Computed values

Calculations on BiAlO3 [R3m] with GGA-PBEsol yield a conduction-band effective mass of 1.25 m_0.
With PBE+D3(BJ), we obtain for tetragonal Co2Sr3O5Cl2 [I4/mmm] (-0.75% uniaxial strain parallel to [110]) (remark: doubtful) a magnetization M of 0.25 μB per atom.
Calculations on CaZnO2 [Cm] with MACE-MPA-0 (machine-learned potential) yield a min. optical phonon freq. at Γ (imag. as negative) of 84.45 cm⁻¹.
Calculations on ScTaGe4 [F222] (+0.8% uniaxial strain along [100]) with LDA yield a calculated E_gap of 0.00 eV.
Calculations on monoclinic Ag5LaBa2Se6 [C2/m] (using the Ba2LaAg5S6 cell parameters) with HSE06@PBE yield a calculated E_gap of 1.80 eV.
Calculations on tetragonal LiNaTe [P4/nmm] with GGA-PBE yield a density of 3.443 g cm⁻³, a mean distance to the closest neighbouring atom of 2.931 Å, a lattice parameter along the a axis of 4.542 Å, a cell length c of 7.366 Å and a mean bond length between the Li site and its 4 nearest neighbours of 2.812 Å.
Calculations on gray antimony (Sb) (+0.75% uniaxial strain parallel to [0001]) with GGA-PBE yield a total energy per atom referenced to zero strain of 0.145 meV/atom and a σ (uniaxial, tension positive) of 0.216 GPa.
With GGA-PBE, we obtain for orthorhombic Nb2TaCN2 [Imm2] (+2% (010) biaxial strain, out-of-plane dimension fixed) a mean distance to the closest neighbouring atom of 2.190 Å, a minimum first-shell coordination distance d_min of N of 2.210 Å and a longest N–X distance (X = first-shell neighbor) of 2.399 Å.
Calculations on hexagonal Ni3Sb [P6_3/mmc] ((0001) biaxial strain, ε = +1.5%) with r²SCAN (remark: without LO-TO splitting) yield a highest-frequency Γ mode without LO–TO splitting of 265 cm⁻¹.
With GGA-PBE, we obtain for a 2D form of InSbSTe2 (remark: doubtful) an electron affinity (EA) of 4.37 eV.
In the lab, MgS (Fm-3m) shows a highest zone-centre phonon of 240 cm⁻¹ (infrared spectroscopy). With AM05, we obtain for B3 magnesium sulfide (remark: without LO-TO splitting) a highest-frequency Γ mode without LO–TO splitting of 328 cm⁻¹.
Calculations on orthorhombic ordered AlP0.75As0.25 [Amm2] with WC yield an E_form of -0.56 eV atom⁻¹.
Calculations on cubic titanium arsenide [F-43m] with LDA yield an average volume per atom of 22.4 Å³ per atom.
With rev-vdW-DF2, we obtain for CoNi3Si4 [R3] (-1% uniaxial strain along [0001]) an electronic density of states near the Fermi level (within about 0.2 eV) of 0.274 states/eV per atom.
Calculations on orthorhombic ZnCuMg [Imma] with PET-MAD-S 1.6 (machine-learned potential) yield an average volume per atom of 14.8 Å³ per atom.
Calculations on tetragonal ZrLi5NAs2 [P4/mmm] with GGA-PBEsol yield an electronic density of states near the Fermi level (within about 0.2 eV) of 0.109 states/eV per atom, a modulus of rigidity (Hill average) of 46.53 GPa, a Young's modulus (Voigt–Reuss–Hill average) of 113.1 GPa, a C11 of 131.8 GPa, a C12 of 28.34 GPa and a C13 of 18.00 GPa.